Simulation summary

[HSE06+D3] monoclinic C6H7NTe3 (P2_1/m): volumetric mass density = 3.001 g/cm^3, mean NN distance = 1.317 angstrom, a = 7.200 angstrom, lattice parameter b = 7.389 angstrom, c lattice constant = 9.918 angstrom, interaxial angle β in the conventional cell = 93.42 °
[LDA] rhombohedral Ca2MnBr6 (R-3) (remark: doubtful): CBM effective mass = 3.58 m0
[MACE-MPA-0 (machine-learned potential)] tetragonal WRu3FeSi5 (P4mm): VRH shear modulus G = 92.65 GPa, Hill-averaged Young's modulus = 251.0 GPa, C11 = 422.8 GPa, C12 = 205.4 GPa, C13 = 207.0 GPa, C33 = 508.9 GPa
[PBEsol] rhombohedral NaLaIn2Cl6 (R3): ΔEf = -1.63 eV/atom
[PBEsol] tetragonal MnIr4CuGa2 (P4/mmm): net magnetization = 0.00 Bohr magnetons per atom
[DD-r²SCANH] beta-Al2TiO5, under uniaxial strain of +2% in the [001] direction: computed Eg = 5.75 eV
[SevenNet-l3i5 (machine-learned potential)] rhombohedral CdAlAsTe (R3m): bulk modulus B = 47 GPa
[HSE12s] ordered W0.5Mo0.5O3, two-dimensional crystal, biaxially strained in plane by +1.6%: CBM effective mass = 0.64 m0
[SCAN] α-Ga2O3, sheared by +4.5% between the [11-20] and [1-100] axes: computed lowest direct bandgap = 3.476 eV [experiment: unstrained Ga2O3 (corundum, R-3c): smallest direct gap 5.32 eV]
[LDA] cubic Cs2TaBr6 (Fm-3m): mean atomic volume = 30.3 Å³ per atom
[PBEsol] tetragonal WCoNi2 (I4/mmm): minimum optical phonon frequency ω_min at the Γ point (imaginary modes negative) = 167.6 cm^-1
[r²SCAN+D3(BJ)] C7H6Bi2 (P21) (remark: doubtful): CBM effective mass = 2.42 m0
[HSE06+D3] monoclinic NbSCl2 (C2): computed Eg = 1.78 eV
[HSE06] monoclinic PbTi3O7 (P2_1/m), under uniaxial strain of -3% in the [100] direction: computed Eg = 3.28 eV
[PBEsol] rhombohedral Sr8RuRhO12 (R-3): largest local magnetic moment (spin contribution) = 1.749 μ_B
[PBEsol] tetragonal Ca2SiO4 (I4/mmm), under 16 GPa: bulk modulus B = 239 GPa [experiment: Ca2SiO4 (P21/c) at ambient pressure: bulk modulus 103 GPa (powder)]
[PET-OMat-S (machine-learned potential)] tetragonal Cu5AgP (P4/mmm): VRH shear modulus G = 31.28 GPa, Hill-averaged Young's modulus = 86.27 GPa, C11 = 162.5 GPa, C12 = 88.09 GPa, C13 = 104.2 GPa, C33 = 152.8 GPa
[r2SCAN] rhombohedral FrK2Hg3Sb2 (R-3m): volumetric mass density = 6.809 g/cm^3, mean NN distance = 3.289 angstrom, a = 6.337 angstrom, c lattice constant = 24.12 angstrom, average nearest-neighbor distance at the 2-coordinate Hg site = 3.029 angstrom
[SevenNet-l3i5 (machine-learned potential)] Sc3Co2Ag3 (P-62m): C44 = 17.62 GPa, νH = 0.378, polycrystalline longitudinal sound velocity = 4.345 km/s, isotropic aggregate VS = 1.926 km/s, Debye temperature derived from elastic moduli = 248.7 K
[r²SCAN+rVV10] NbCoSi (F-43m): mean atomic volume = 14.5 Å³ per atom
[r2SCAN] triclinic ordered Al0.75In0.25PS3Se (P1), at the lattice parameters of Al3GaP4S12Se4: CBM effective mass = 0.79 m0
[r2SCAN] rhombohedral LaLuCu2O6 (R32): a = 5.449 angstrom, c lattice constant = 12.84 angstrom, volumetric mass density = 8.101 g/cm^3, mean NN distance = 2.018 angstrom, min. Cu–1NN distance = 1.935 angstrom, distance from copper to the furthest atom in its first coordination sphere = 1.965 angstrom
[r²SCAN+SOC] Zr2AlC MAX phase (P6_3/mmc): density of states within about 0.2 eV of the Fermi energy = 0.314 states/eV per atom
[HISS+SOC] triclinic C26H10N4Se4 (P-1), at the lattice parameters of C26H10N4S4: computed lowest direct bandgap = 0.887 eV